First-principles data

Q: What does MACE-MPA-0 (machine-learned potential) give for β-TaNO?
A: The average volume per atom is 10.9 A^3/atom.
Experiment gives it a volume of 10.66 Å³/atom (diffraction).

Q: What does optB86b-vdW give for a (111) film of Ag2O (about 8 Å thick, with Se for the outermost O)?
A: The valence band maximum below the vacuum level is 5.36 eV.

Q: What does DFT (PBEsol) give for a neutral vacancy on the silicon sublattice in beta-MoSi₂ (space group P6₂22) (in the molybdenum-rich limit, using a cell of 27 atoms)?
A: The defect formation energy is 1.17 eV.

Task: estimate the SevenNet-l3i5 (machine-learned potential) result for Ba₃Ti₂NbO₉ (space group P-3m1).
Answer: average volume per atom 13.6 A^3/atom

Task: estimate the PBE0@PBE result for WMoSe₂S₂ (space group P3m1).
Answer: computed band-gap energy 1.81 eV
As measured, WMoSe2S2 (alloy, P63/mmc) has an optical gap of 1.74 eV (nanostructure, UV-Vis absorbance).

Task: estimate the r2SCAN meta-GGA result for SrSi₂ (space group Fddd).
Answer: average volume per atom 22.8 A^3/atom
As measured, SrSi2 (P4132) has a volume of 23.26 Å³/atom (diffraction).

Task: estimate the DFT (PBEsol) result for SiGe₃O₈ (space group P3m1) (remark: doubtful: the cell and its end members may not have kept one structure).
Answer: energy relative to the composition-weighted average of SiO₂ and GeO₂ in their P63/mmc forms 8.988 meV per atom

Q: What does r2SCAN meta-GGA give for TiIr2Al (space group P4/mmm)?
A: The electronic density of states near the Fermi level (within about 0.4 eV) is 0.385 states/eV per atom.

Task: estimate the r2SCAN meta-GGA result for Al₆P₃Sb₂As (space group Pm).
Answer: average volume per atom 23.6 A^3/atom

Q: What does DFT (PBE) give for SnGeSi₂O₈ (space group Cmmm)?
A: The lattice parameter along the a axis is 6.206 Å, the unit cell dimension b is 6.372 Å and the lattice parameter c is 5.791 Å.

Q: What does PBE+D3(BJ) give for a sheet of W4S5Se3 (space group Cm) (1 layer) (remark: doubtful)?
A: The conduction band minimum below the vacuum level is 3.35 eV.

Q: What does DFT (PBEsol) give for Au substituting for Ru (next to 6 Pt and 6 Ru) in Ru2Pt (space group R32) (1 in 16)?
A: The ΔE_sub is 1.30 eV.

Q: What does BLYP give for rocksalt SnSe (remark: doubtful: it includes the strain energy of another functional's geometry)?
A: The enthalpy of formation is -0.35 eV/atom.
As measured, SnSe (Pnma) has a formation enthalpy of -89.96 kJ/mol.

Q: What does r2SCAN meta-GGA give for the (110) surface plane of CoAl₇ (space group P2/m) (7.2 Å thick film) (remark: doubtful: it includes the strain energy of another functional's geometry)?
A: The surface energy per unit area is 0.98 J/m2.

Task: estimate the HSE06 hybrid DFT result for the (11-20) surface plane of SnSiC₂ (space group P6₃mc) (8.4 Å thick film).
Answer: conduction band minimum below the vacuum level 4.06 eV

Q: What does LAK give for SrPb₂BaHF₇ (space group Amm2) (remark: doubtful: it includes the strain energy of another functional's geometry)?
A: The enthalpy of formation is -3.10 eV/atom.

Task: estimate the PBE+D3(BJ) result for a neutral Se vacancy (site 1 of 3) in Ga4TeSe3 (space group P3m1) (32-atom cell).
Answer: computed electronic gap between occupied and empty levels 0.073 eV

Q: What does r²SCAN+SOC give for ThReB₄ (space group Cmmm)?
A: The electronic density of states near the Fermi level (within about 0.4 eV) is 0.228 states/eV per atom.

Task: estimate the LAK result for the (110) surface plane of rocksalt KH (11.9 Å thick film) (remark: doubtful: it includes the strain energy of another functional's geometry).
Answer: surface energy per unit area 0.38 J/m2

Q: What does r2SCAN meta-GGA give for the (010) surface plane of monoclinic ZrO₂ (7.8 Å thick film)?
A: The valence band maximum below the vacuum level is 3.80 eV.

Q: What does DFT-LDA give for MgSnCS (space group R3m)?
A: The enthalpy of formation is 0.35 eV/atom.

Q: What does DFT (PBEsol) give for a neutral vacancy on the nitrogen sublattice (site 1 of 4) in TiMoN₂ (space group P3m1) (calculated in a cell of 32 atoms)?
A: The mean outward NN displacement Δr around the defect is 0.048 Å and the maximum host-atom displacement is 0.064 Å.

Task: estimate the DFT (PBEsol) result for Na4MoWO8 (space group F-43m).
Answer: aggregate compressional wave velocity VP 4.699 km s⁻¹, transverse acoustic velocity vT in polycrystalline form 2.649 km s⁻¹ and Debye temperature ΘD from the average sound velocity 368.6 K

Task: estimate the DFT (PBE) result for Sr₂OS (space group R-3m).
Answer: computed direct gap Eg,dir 2.857 eV

Task: estimate the PBE+D4 result for the (0001) surface of GaAlO3 (space group R-3) (13.4 Å film).
Answer: conduction band minimum below the vacuum level 3.21 eV

Q: What does PBE+D3(BJ) give for Li₃PSe₃S (space group Cm)?
A: The enthalpy of formation is -0.82 eV/atom.

Q: What does DFT (PBEsol) give for the (010) surface of CaSn (space group Cmcm) (11.5 Å film)?
A: The surface energy per unit area is 0.46 J/m2.

Task: estimate the DFT (PBE) result for a neutral phosphorus-on-ruthenium antisite defect in LaRu₂P₂ (space group I4/mmm) (calculated in a cell of 25 atoms).
Answer: electronic density of states near the Fermi level (within about 0.4 eV) 0.491 states/eV per atom

Q: What does PET-OMat-S (machine-learned potential) give for a neutral vacancy on the chlorine sublattice in Cs₂AgCrCl₆ (space group P-3m1) (30 atoms per supercell, pure elements as reference)?
A: The defect formation energy is 2.29 eV.

Task: estimate the DFT (PBEsol) result for antimony substituting for sulfur in β-NaS (biaxial ε∥ = +1% on (0001), doping level 1/16).
Answer: ΔE_sub 1.91 eV

Q: What does EAM (force field) give for θ-Al₂Cu (space group I4/mcm)?
A: The average volume per atom is 14.7 A^3/atom.
Experiment gives it a volume of 14.96 Å³/atom (diffraction).

Task: estimate the DFT (PBE) result for CaAl2PbSi (space group P3m1).
Answer: enthalpy of formation -0.14 eV/atom